Calculations on AuINSc (R3m, No. 160) with rev-vdW-DF2 yield a ΔHf of -0.63 eV per atom. In the lab, BN (hexagonal (h-BN), P63/mmc) at ambient pressure shows a = 2.504, c = 6.661 Å. In the lab, BN (hexagonal, P63/mmc) at ambient pressure shows a density of 2.25 g/cm³ (theoretical). With rev-vdW-DF2, we obtain for h-BN (P63/mmc) (at 2 GPa) a unit-cell parameter a of 2.505 Å, a c-axis lattice parameter of 6.268 Å, a crystallographic density Dx of 2.419 g cm⁻³, an average nearest-neighbour interatomic distance of 1.446 Å, a shortest N–X distance (X in the first shell) of 1.446 Å and a longest N–X distance (X = first-shell neighbor) of 1.446 Å. Calculations on O6RuSnSr2 (P4/mmm, No. 123) (under an applied pressure of 2 GPa) with SCAN (remark: not the ground state; doubtful) yield a degree of spin polarisation around EF of -95.14 % and a largest local spin magnetic moment μ_spin of 1.401 μB. With PBEsol, we obtain for N3Ru2Ta4 (C2/m, No. 12) (biaxial ε∥ = +0.75%, (001) plane) a V/N of 12.6 Å³/atom. Calculations on a sheet of MoSe2 with PBE yield a vacuum work function of 5.01 eV. With LDA, we obtain for C3NbTa2 (Immm, No. 71) a density of electronic states g(E) within roughly 0.2 eV on either side of the Fermi level of 0.320 states/eV per atom. With LDA, we obtain for Ag3Cu2NiSn2 (Pmm2, No. 25) (biaxial ε∥ = -1%, (010) plane) a V/N of 15.3 Å³/atom. Experimentally, unstrained HfOs (Pm-3m) has a volume of 16.99 Å³/atom (diffraction). Calculations on HfOs (Pm-3m, No. 221) (biaxial ε∥ = +1%, (111) plane) with PBE yield a V/N of 17.4 Å³/atom. Calculations on Co2IrNi (P3m1, No. 156) with PBE yield a density of electronic states g(E) within roughly 0.2 eV on either side of the Fermi level of 1.282 states/eV per atom, a Fermi velocity averaged over the Fermi surface of 2.578 10⁵ m/s, a degree of spin polarisation around EF of -26.24 %, a largest local spin magnetic moment μ_spin of 1.754 μB, a direction-averaged Drude plasma frequency of 5.476 eV and a basal-plane Drude plasma energy ħω_p of 6.163 eV. With PBE, we obtain for KNaFe4As4 (Cmmm) (spins ferromagnetic) (remark: doubtful) a b of 13.66 Å. With HSE06@PBE, we obtain for Cd3S2Se (P3m1, No. 156) (uniaxially strained by +2% along [0001], zero transverse strain) a calculated band gap Eg of 1.38 eV. Calculations on CuMg2O3 (Immm, No. 71) with PBE yield a density of electronic states g(E) within roughly 0.2 eV on either side of the Fermi level of 0.120 states/eV per atom. Calculations on GeSiSn (Cm, No. 8) with PBE yield a V/N of 26.3 Å³/atom. Calculations on FeSb (P63/mmc) with LDA yield a V/N of 16.3 Å³/atom. Calculations on AuGaSeTe (R3m, No. 160) (biaxial ε∥ = -0.5%, (0001) plane) with PBEsol yield a V/N of 27.0 Å³/atom. Experiment gives O4SiZr (phase not stated) a band gap of 6.5 eV (approximate). With B3LYP, we obtain for O4SiZr (F-43m, No. 216) a calculated band gap Eg of 6.64 eV.